crystal & symmetry & case & functional & result & lab value \\
\hline
NiPt & R$\bar{3}$m & (11$\bar{2}$0) slab, 8.0-Å-thick slab & DFT-PBEsol & γ$_{surf}$ 2.4 J/m2 & - \\
BCa$_3$N$_3$ & P4/mmm & - & DFT-PBE & length of lattice vector a 3.571 Å; unit-cell edge length c 8.167 Å & a = 3.549, c = 8.214 Å (diffraction) \\